Simulation summary

At the r2SCAN meta-GGA level, PdNi4 [C2/m] shows a net spin moment of 0.67 μB/atom.

At the rev-vdW-DF2 level, 1T-FeCl2 [P-3m1] shows a net spin moment of 1.33 μB/atom. As measured, FeCl2 (R-3m) has a saturation moment per atom of 1.467 μB (single crystal, in a saturating field, 4.2 K, saturation magnetisation above the metamagnetic transition).

According to DFT-LDA, the (0001) surface of CoNi2 [P-3m1] (6.0 Å film) has a net spin moment of 1.05 μB/atom.

According to r2SCAN meta-GGA, a (110)-oriented surface of Heusler VMn<sub>2</sub>Al (t<sub>film</sub> = 6.1 Å) (remark: doubtful) has a net spin moment of 1.23 μB/atom.

According to LDA (VWN), a (001) film of NiFe (about 8 Å thick ({311} on the underlying cubic axes), with Ru for the outermost Fe) has a net spin moment of 1.01 μB/atom.

At the r2SCAN meta-GGA level, a (0001)-oriented surface of Mn<sub>3</sub>Sn [P6<sub>3</sub>/mmc] (t<sub>film</sub> = 8.5 Å) shows a net spin moment of 2.42 μB/atom.

According to LDA (VWN), a (11-20)-oriented surface of RhCo [P-6m2] (t<sub>film</sub> = 7.9 Å) has a net spin moment of 1.19 μB/atom.

At the GGA-PBE level, a (010)-oriented surface of Ce<sub>2</sub>Al<sub>2</sub>GeSi [Imm2] (t<sub>film</sub> = 4.2 Å) shows a net spin moment of 0.36 μB/atom.

At the GGA-PBEsol level, the (110) surface of B2 CoFe [Pm-3m] (5.9 Å film) shows a net spin moment of 2.25 μB/atom.

According to GGA-PBEsol, a (101)-oriented surface of BaMn<sub>2</sub>P<sub>2</sub> [I4/mmm] (t<sub>film</sub> = 7.2 Å) has a net spin moment of 0.84 μB/atom.

At the r2SCAN meta-GGA level, monoclinic Cr<sub>3</sub>Te<sub>4</sub> shows a net spin moment of 1.43 μB/atom. When it is measured, the saturation moment per atom is 0.986 μB (monoclinic).

According to GGA-PBEsol, the (100) surface of HfVO4 [P21] (14.4 Å film) has a net spin moment of 0.17 μB/atom.

At the r2SCAN meta-GGA level, a (110)-oriented surface of MnCo [Pm-3m] (t<sub>film</sub> = 4.0 Å) shows a net spin moment of 2.72 μB/atom.

At the GGA-PBEsol level, the (100) surface of Fe2CoNi [I-4m2] (6.9 Å film) shows a net spin moment of 1.95 μB/atom.

At the WC level, D03 Fe<sub>3</sub>Co shows a net spin moment of 2.29 μB/atom. In the lab, Fe0.75Co0.25 (alloy, Im-3m) shows a saturation moment per atom of 2.45 μB (magnetization).

At the GGA-PBEsol level, a (11-20)-cut slab of MoN (thickness ≈ 9 Å, Ti substituted for the outermost Mo) shows a net spin moment of 0.09 μB/atom.

According to RPBE, Ti<sub>3</sub>InO<sub>6</sub> [R3] has a net spin moment of 0.30 μB/atom.

At the GGA-PBE level, a (100)-cut slab of MoPt (t<sub>film</sub> ≈ 9 Å, surface ∥ parent {0001}_hex, Ni replacing the outermost Mo) shows a net spin moment of 0.04 μB/atom.

At the r2SCAN meta-GGA level, a (0001)-oriented surface of C40 CrSi<sub>2</sub> [P6<sub>2</sub>22] (t<sub>film</sub> = 4.2 Å) shows a net spin moment of 0.67 μB/atom.

At the rVV10 level, an ultrathin sheet of 1T-FeI<sub>2</sub> (number of layers: 2) shows a net spin moment of 1.33 μB/atom.

At the rVV10 level, a sheet of MnFePBr [Pmm2] (1 layer) shows a net spin moment of 0.99 μB/atom.

According to rev-vdW-DF2, CdCl2-type CoCl<sub>2</sub> [R-3m] has a net spin moment of 1.00 μB/atom.

At the GGA-PBE level, Ti<sub>4</sub>MoW<sub>3</sub>C<sub>4</sub>N<sub>4</sub> [P3m1] shows a net spin moment of 0.21 μB/atom.

According to GGA-PBE, a (100) film of CoPt2Ni3 (about 13 Å thick (on the ordered crystal's own axes), with Al for the outermost Pt) has a net spin moment of 0.58 μB/atom.

At the GGA-PBE level, a (101)-oriented surface of KFe<sub>2</sub>As<sub>2</sub> [I4/mmm] (t<sub>film</sub> = 7.2 Å) shows a net spin moment of 0.66 μB/atom.

According to GGA-PBE, Fe2AlO4 spinel [Fd-3m] has a net spin moment of 1.29 μB/atom.

At the vdW-DF-cx level, the (001) surface of NiO [Fm-3m] (6.3 Å film) (remark: not the ground state) shows a net spin moment of 0.57 μB/atom.

According to GGA-PBEsol, a (11-20)-oriented surface of CdNiSe<sub>2</sub> [R3m] (t<sub>film</sub> = 6.1 Å) has a net spin moment of 0.15 μB/atom.

According to GGA-PBEsol, a (11-20)-oriented surface of L11 NiCu (t<sub>film</sub> = 3.8 Å) has a net spin moment of 0.28 μB/atom.

At the GGA-PBE level, the (111) surface of L12 Ni3Pd [Pm-3m] (8.4 Å film) shows a net spin moment of 0.63 μB/atom.

According to GGA-PBE, FeF<sub>2</sub> [P4<sub>2</sub>/mnm] (remark: not the ground state) has a net spin moment of 1.33 μB/atom. In experiments on FeF2 (amorphous), the saturation moment per atom is 1.3 μB (film, approximate; saturated at high field, below 21 K, magnetization).

According to r2SCAN meta-GGA, a (110)-oriented surface of MnFePtCo [P4mm] (t<sub>film</sub> = 8.2 Å) has a net spin moment of 2.32 μB/atom.